First-principles data

When monoclinic Au2RbCsBr2F4 [Cm] is calculated with HSE06 hybrid DFT, the calculated minimum direct band gap is 2.344 eV. When trigonal In3PtPd2 [P-3m1] is calculated with DFT (PBEsol), the average volume per atom is 17.3 A^3/atom. We ran DFT (PBEsol) on Ga2Ge2O7 [Fd-3m] (remark: doubtful) and found that its average ε∞ is 4.990 and its long-wavelength index of refraction (isotropic average) is 2.234. When CsKAg2ZrS4 [P2] (+2.4% biaxial strain in the (010) plane, other dimensions held) is calculated with DFT (PBEsol) (remark: without LO-TO splitting), the highest optical phonon frequency at Γ is 368 cm^-1. When CdCoNiPb [F-43m] is calculated with r2SCAN-L, the average volume per atom is 16.6 A^3/atom. When YTi2 [R-3m] is calculated with DFT (PBEsol), the ΔEf is 0.25 eV atom⁻¹. When tetragonal Al2AuZr [P4/mmm] is calculated with MS-PBEl, the ΔEf is -0.67 eV atom⁻¹. When MgSc2O4 [R3m] is calculated with PET-OMat-S (machine-learned potential), the Voigt–Reuss–Hill shear modulus is 54.37 GPa, the modulus of elasticity (Hill average) is 144.7 GPa, the stiffness matrix element C11 is 244.7 GPa, the stiffness matrix element C12 is 108.7 GPa, the stiffness matrix element C13 is 86.00 GPa and the stiffness matrix element C33 is 233.7 GPa. We ran SG4 on rhombohedral ZnCd2CaTe4 [R3m] (remark: doubtful: it includes the strain energy of another functional's geometry) and found that its ΔEf is -0.52 eV atom⁻¹. We ran DFT-LDA on CsTlK2I4 [P2/m] and found that its elastic Debye temperature θD is 118.6 K. When monoclinic SrGe2Br5Cl [Cm] is calculated with DFT-LDA, the harmonic mean of the directional hole effective masses is 1.485 m₀. Experimentally, unstrained HfSi2 (Cmcm) has a band gap of 0 eV (metallic, no gap). We ran HSE06 hybrid DFT on C49 HfSi2 [Cmcm] (+1.5% biaxial strain in the (010) plane) and found that its calculated electronic band gap is 0.00 eV. Measurements on AuYSi (P63mc) find a volume of 20.03 Å³/atom (diffraction). When hexagonal AuYSi [P-62m] is calculated with OFR2, the average volume per atom is 19.2 A^3/atom. Measurements on unstrained Fe3Ga (Pm-3m) find a volume of 12.67 Å³/atom (diffraction). We ran PET-OMat-S (machine-learned potential) on Fe3Ga [Immm] (-1% uniaxial strain along [010]) (remark: doubtful: it relaxed to a cell whose proportions differ from the given one's by over 8%) and found that its average volume per atom is 12.2 A^3/atom. When HgN2 [C2/m] is calculated with r2SCAN meta-GGA (remark: without LO-TO splitting), the highest optical phonon frequency at Γ is 2402 cm^-1. When rhombohedral PbGe4 [R3m] is calculated with OFR2, the N(E) within ~0.2 eV of EF is 0.102 states/eV per atom. When Y3AlO [Pm-3m] is calculated with WC (remark: without LO-TO splitting), the highest optical phonon frequency at Γ is 434 cm^-1. We ran MACE-MPA-0+D3(BJ) (machine-learned potential) on triclinic As4O7 [P-1] and found that its bulk modulus B is 34 GPa. We ran DFT (PBEsol) on rhombohedral Li4NF [R-3m] and found that its min. optical phonon freq. at Γ (imag. as negative) is -65.85 cm^-1. When triclinic Sc2MnS2Se2 [P1] is calculated with SevenNet-l3i5 (machine-learned potential) (remark: without LO-TO splitting), the highest optical phonon frequency at Γ is 309 cm^-1. When tetragonal Al5CuRh4 [P4/mmm] is calculated with r2SCAN meta-GGA, the bulk resistivity at room temperature is 5.7 micro-ohm cm. We ran r2SCAN meta-GGA on CaCd2C3N6 [C2/m] and found that its harmonic mean of the directional hole effective masses is 1.370 m₀, its Voigt–Reuss–Hill shear modulus is 21.30 GPa, its modulus of elasticity (Hill average) is 59.22 GPa, its maximum zone-centre vibrational frequency of the computational cell is 2090 cm^-1, its excess enthalpy over a mechanical mixture of R-3m CdCN2 and R-3m CaCN2 is -0.037 meV per atom and its VRH Poisson's ratio is 0.390. When trigonal RbCsTeF6 [P3] (-1% isotropic strain within the (0001) plane) is calculated with DFT (PBEsol) (remark: without LO-TO splitting), the highest optical phonon frequency at Γ is 506 cm^-1. When GeSc2Se4 [R3m] is calculated with rVV10, the min. optical phonon freq. at Γ (imag. as negative) is 29.58 cm^-1.